With SevenNet-0 (machine-learned potential), we obtain for K4AgAuBiSb (space group Cm) a bulk modulus of 14 GPa.

With PBEsol, we obtain for GaAl2Sb3 (space group No. 119) a bulk modulus of 53 GPa.

Calculations on NbMo (space group No. 221) with PET-MAD-S 1.6 (machine-learned potential) yield a bulk modulus of 151 GPa.

Calculations on CdHg2Se3 (space group C222) with Stillinger-Weber (force field) yield a bulk modulus of 52 GPa.

Calculations on ScAl5N6 (space group C2/m) with PBEsol yield a bulk modulus of 249 GPa.

With PET-OMat-S (machine-learned potential), we obtain for FeCoSi (space group P-3m1) a bulk modulus of 196 GPa.

Calculations on B2NAs (space group No. 156) with GFN1-xTB (tight binding) yield a bulk modulus of 231 GPa.

With BLYP, we obtain for CsCl-type AuLi (space group No. 221) a bulk modulus of 45 GPa.

With PET-OMat-S (machine-learned potential), we obtain for FeCoNi2 (space group No. 25) a bulk modulus of 176 GPa.

Measurements on MoN (P63mc) find a bulk modulus of 360 GPa (polycrystal, ultrasonic velocities). Calculations on WC-type molybdenum mononitride (space group No. 187) with SevenNet-0 (machine-learned potential) yield a bulk modulus of 329 GPa.

Calculations on titanium orthosilicate (space group No. 216) (at the lattice parameters of SnSiO4) with LDA yield a bulk modulus of 90 GPa.

Calculations on TiVCo2Si2 (space group No. 26) with PET-OMat-S (machine-learned potential) yield a bulk modulus of 189 GPa.

Experiment gives CoSi (P213) a bulk modulus of 207 GPa. With PBEsol, we obtain for B20 CoSi (space group P213) a bulk modulus of 242 GPa.

With MACE-MPA-0 (machine-learned potential), we obtain for ZrNi3GeSi3 (space group No. 6) a bulk modulus of 139 GPa.

With MACE-MPA-0 (machine-learned potential), we obtain for ordered BiGa0.5In0.5S3 (space group No. 187) a bulk modulus of 59 GPa.

Experiment gives CaCuO2 (P4/mmm) a bulk modulus of 96 GPa. With PBEsol, we obtain for infinite-layer CaCuO2 a bulk modulus of 136 GPa.

Calculations on PbGe (space group No. 216) with LDA yield a bulk modulus of 45 GPa.

With SevenNet-0 (machine-learned potential), we obtain for KSrFe4As4 (space group C2/m) a bulk modulus of 55 GPa.

Calculations on PtSnO2 (space group R-3m) with PET-MAD-S 1.6 (machine-learned potential) yield a bulk modulus of 139 GPa.

With PBEsol, we obtain for YInN2 (space group No. 123) a bulk modulus of 164 GPa.

Calculations on GeHf5N8 (space group No. 6) with PET-MAD-S 1.6 (machine-learned potential) yield a bulk modulus of 116 GPa.

With PET-OMat-S (machine-learned potential), we obtain for Al2Sc2InN5 (space group C2/m) a bulk modulus of 194 GPa.

With GFN1-xTB (tight binding), we obtain for CSi5 (space group P3m1) a bulk modulus of 92 GPa.

Calculations on platinum silicide (space group No. 129) with r2SCAN yield a bulk modulus of 196 GPa.